First-principles data

PBEsol run on β-cristobalite SiO2 [I-42d, #122] finished: atomic volume = 15.3 Å^3/atom [measured: SiO2 (P3121): volume = 12.62 Å³/atom (diffraction)]
PBEsol+D3(BJ) run on wurtzite ZnS, +2% equibiaxial strain in (0001) finished: atomic volume = 19.2 Å^3/atom [measured: unstrained ZnS (P63mc): volume = 19.81 Å³/atom (diffraction)]
LDA run on ScAlN2 [P4/mmm] finished: atomic volume = 9.7 Å^3/atom
PBEsol run on Mg3Sn2S2 [R-3m, #166] finished: atomic volume = 22.1 Å^3/atom
r2SCAN run on AuGa2 [Fm-3m, #225], -1.2% axial strain in the [001] direction finished: atomic volume = 18.9 Å^3/atom [measured: unstrained AuGa2 (Fm-3m): volume = 18.57 Å³/atom (diffraction)]
BLYP run on B2 CoAl finished: atomic volume = 11.9 Å^3/atom
PBEsol run on antifluorite Na2S [Fm-3m], -1% biaxial strain in the (001) plane finished: atomic volume = 22.5 Å^3/atom [measured: unstrained Na2S (Fm-3m): volume = 23.39 Å³/atom (diffraction)]
PBE+D3 run on antifluorite Li2Te, +1.2% axial strain in the [111] direction (remark: doubtful) finished: atomic volume = 17.1 Å^3/atom [measured: unstrained Li2Te (Fm-3m): volume = 22.93 Å³/atom (diffraction)]
PET-OMAD-S (machine-learned potential) run on ordered Ge0.25Si0.75 [P3m1, #156] finished: atomic volume = 20.6 Å^3/atom
r2SCAN run on half-Heusler LiAlSi, external pressure of 7.5 GPa finished: atomic volume = 15.7 Å^3/atom [measured: LiAlSi (F-43m) at ambient pressure: volume = 17.38 Å³/atom (diffraction)]
PBE run on C [Fd-3m, #227], external pressure of 12 GPa finished: atomic volume = 5.5 Å^3/atom [measured: C (Fd-3m) at ambient pressure: volume = 5.67 Å³/atom (293 K, diffraction)]
PBEsol run on ordered In0.5Ga0.5P [P3m1, #156] finished: atomic volume = 22.7 Å^3/atom